Within CHGNet 0.3.0 (machine-learned potential), tetragonal CaCu6As2 in P4/mmm (+1.12% [110]/[001] shear strain) (remark: doubtful: it relaxed to a cell whose proportions differ from the given one's by over 8%) is found to have a strain energy Es of 0.225 meV atom⁻¹ and a stress in shear of 0.349 GPa.

tetragonal Mn4FePtCo4 in P4mm was studied in MACE-MPA-0 (machine-learned potential), where its C44 equals 135.7 GPa, its Poisson's ratio (Hill) equals 0.286, its polycrystalline longitudinal elastic wave velocity vl equals 5.195 km/s, its transverse wave speed cT in a polycrystalline solid equals 2.845 km/s and its θD^el equals 410.0 K.

orthorhombic WAs in Pnma (+1% isotropic strain within the (001) plane) was studied in DFT-PBEsol, where its density of electronic states g(E) within roughly 0.2 eV on either side of the Fermi level equals 0.452 states/eV per atom, its strain energy Es equals 2.468 meV atom⁻¹ and its mean in-plane stress σ∥ (positive = tensile) equals 2.364 GPa.

cubic MgRh2S4 in Fd-3m (cell parameters taken from MnRh2S4) was studied in DFT-PBEsol, where its B0 equals 147 GPa.

tetragonal Al4SbSe3 in I4/mmm was studied in r²SCAN+SOC, where its average volume per atom equals 20.9 Å3/atom.

C14H18Au2Cl4N2 in C2/m (+0.75% biaxial strain in the (001) plane) was studied in r²SCAN+D3(BJ), where its average volume per atom equals 11.1 Å3/atom. Experiment gives unstrained C14H18Au2Cl4N2 (C2/m) a volume of 11.88 Å³/atom (298 K, diffraction).

tetragonal CsRbLi2Te2 in P4mm was studied in ωB97X, where its calculated VBM–CBM gap equals 6.97 eV.

rhombohedral Lu3Ga2Al2N7 in R3m was studied in DFT-r2SCAN, where its hole eff. mass (directional harmonic avg.) equals 0.443 m_e.

Within DFT-PBEsol, orthorhombic Ru2Sn3Pb in Fmm2 is found to have a density of electronic states g(E) within roughly 0.2 eV on either side of the Fermi level of 0.734 states/eV per atom, a Hill shear modulus of 62.63 GPa, a Young's modulus (Voigt–Reuss–Hill average) of 161.4 GPa, a Poisson's ratio (Hill) of 0.289, a polycrystalline longitudinal elastic wave velocity vl of 4.433 km/s and a transverse wave speed cT in a polycrystalline solid of 2.416 km/s.

1T-PdSe2 in P-3m1 (+1% uniaxial strain along [1-100]) was studied in DFT-r2SCAN, where its density of electronic states g(E) within roughly 0.2 eV on either side of the Fermi level equals 0.373 states/eV per atom, its mean magnitude of the group velocity on the Fermi surface equals 5.007 10⁵ m/s, its strain energy Es equals 0.638 meV atom⁻¹ and its uniaxial stress (tension positive) equals 0.983 GPa.

monoclinic SrCd2F6 in C2/m was studied in HSE03, where its calculated minimum vertical band gap equals 5.807 eV.

Within DFT-HSE06, Al4SiC4 in P63mc (at 4.5 GPa) is found to have a length of lattice vector a of 3.245 Å, a unit cell dimension c of 21.49 Å, a theoretical density of 3.120 g/cm^3, a mean NN distance of 1.920 Å, a minimum first-shell coordination distance d_min of Al of 1.892 Å and a longest Al bond length in the first coordination shell of 2.126 Å. In the lab, Al4SiC4 (hexagonal, P63mc) at ambient pressure shows a density of 3.03 g/cm³. In the lab, Al4SiC4 (hexagonal wurtzite-type Al4SiC4, P63mc) at ambient pressure shows a = 3.281, c = 21.704 Å (single crystal, XRD and TEM).

Within DFT-r2SCAN, rhombohedral Sn3Si4Ge7 in R3m (R3m chemical order, 43% hetero-pairs) is found to have an energy measured from that of the R3m ordering with an unlike-pair fraction of 29% of -0.088 meV atom⁻¹.

C6H10F6N2Si in P2/c (at 4 GPa) was studied in r²SCAN+rVV10, where its average volume per atom equals 8.0 Å3/atom. As measured, C6H10F6N2Si (P2/c) at ambient pressure has a volume of 9.40 Å³/atom (100 K, diffraction).

monoclinic NaHgSe in C2/m was studied in TASK, where its calculated VBM–CBM gap equals 2.06 eV.

trigonal PtNi8CuSn2 in P3m1 was studied in r²SCAN+rVV10, where its calculated VBM–CBM gap equals 0.00 eV.

monoclinic InCoI3 in C2/m was studied in rev-vdW-DF2, where its magnetic moment per atom equals 0.60 Bohr magnetons per atom.

rhombohedral ZrTiSe2H2Br2 in R3m (-1.5% isotropic strain within the (0001) plane) was studied in PET-OMat-S+D3(BJ) (machine-learned potential), where its strain energy Es equals 5.051 meV atom⁻¹ and its mean in-plane stress σ∥ (positive = tensile) equals -3.192 GPa.

Within PET-OMAD-S (machine-learned potential), Sc4ZrLi5 in P4/mmm (remark: without LO-TO splitting) is found to have a top zone-centre optical mode of 388 1/cm.

Within PET-OMat-S (machine-learned potential), tetragonal Zr2IrPd3Si4 in P-4m2 is found to have an average volume per atom of 16.1 Å3/atom.

rhombohedral VTi5ZrN7 in R3m was studied in AM05, where its density of electronic states g(E) within roughly 0.4 eV on either side of the Fermi level equals 0.455 states/eV per atom.

rhombohedral Al7N2P3As2 in R3m was studied in PET-OMAD-S (machine-learned potential), where its Hill shear modulus equals 36.79 GPa, its Young's modulus (Voigt–Reuss–Hill average) equals 97.28 GPa, its C11 equals 132.6 GPa, its C12 equals 70.91 GPa, its C13 equals 55.18 GPa and its C33 equals 199.4 GPa.

Within PET-OMat-S (machine-learned potential), trigonal Ti2RhCu3Al2 in P3m1 is found to have a lowest optical phonon frequency at Γ (imaginary shown as negative) of 90.05 1/cm.

Within DFT-r2SCAN, orthorhombic Sc2TaNbO8 in Pnc2 (pressure: 16 GPa) is found to have a calculated minimum vertical band gap of 3.682 eV.

monoclinic NbSnS4 in C2/m was studied in PET-MAD-S 1.6 (machine-learned potential) (remark: doubtful: it includes the strain energy of another functional's geometry), where its formation energy from the elements equals -0.81 eV per atom.

Within MACE-MPA-0 (machine-learned potential), orthorhombic MnFe4Pt3Ni4 in Pmmm is found to have an average volume per atom of 12.9 Å3/atom.

Cu2HfTe3 in C2/m (-3.6% uniaxial strain along [100]) was studied in DFT-HSE06, where its calculated minimum vertical band gap equals 0.961 eV, its strain energy Es equals 8.822 meV atom⁻¹ and its uniaxial stress (tension positive) equals -3.011 GPa.

Within DFT-r2SCAN, hexagonal Sr2PdGa3 in P6_3/mmc is found to have a formation energy from the elements of -0.58 eV per atom.

Hf3ZrRu4 in C2/m was studied in DFT-HSE06 (remark: doubtful: it includes the strain energy of another functional's geometry), where its formation energy from the elements equals -0.98 eV per atom.

monoclinic TlVS2O8 in C2/m was studied in mBEEF (remark: doubtful: it includes the strain energy of another functional's geometry), where its formation energy from the elements equals -1.86 eV per atom.

tetragonal CsRb2RhO4 in I-4m2 (ε_[001] = -1%, uniaxial) was studied in DFT-r2SCAN, where its magnetic moment per atom equals 0.25 Bohr magnetons per atom.

Within TASK, Sb2Se2S in R3m is found to have a hole eff. mass (directional harmonic avg.) of 0.235 m_e.